Calculated properties

GGA-PBEsol gives Ir2GeSi (space group Fm-3m) (remark: doubtful) a density of electronic states g(E) within roughly 0.2 eV on either side of the Fermi level of 1.126 states/eV per atom.
DFT-LDA gives B1 ClNa (-0.75% biaxial strain in the (001) plane) a volume of 20.4 A^3/atom. In experiments on unstrained ClNa (Fm-3m), the volume is 22.19 Å³/atom (diffraction).
HSE predicts that Cd3HgS4 (space group P-43m) (remark: doubtful: it includes the strain energy of another functional's geometry) has an alloy formation enthalpy from the F-43m parent compounds HgS and CdS of 0.393 meV/atom.
r²SCAN gives ZrVC2 (space group R3m) (on the lattice of ZrSiC2) an average nearest-neighbour interatomic distance of 1.976 angstrom and a mean V-site bond distance (CN = 4) of 1.961 angstrom.
GW (G₀W₀@PBE) gives hexagonal diamond Si (space group P63/mmc) (+1.5% shear strain between [1-100] and [11-20]) a calculated E_g^dir of 1.565 eV. As measured, unstrained Si (Fd-3m) has a smallest direct gap of 3.37 eV (0 K, at Gamma point).
PET-OMAD-S (machine-learned potential) predicts that NaInSe2 (space group R-3m) (at 2 GPa) has a volume of 22.8 A^3/atom. As measured, NaInSe2 (R-3m) at ambient pressure has a volume of 23.79 Å³/atom (diffraction).
r2SCAN+rVV10 predicts that CaAl2Si2-type As2BaMg2 (space group P-3m1) has a volume of 26.7 A^3/atom.
GGA-PBE predicts that 3C-CSi has a calculated E_g^dir of 4.527 eV. As measured, it has a smallest direct gap of 6.0 eV (3C, 298 K).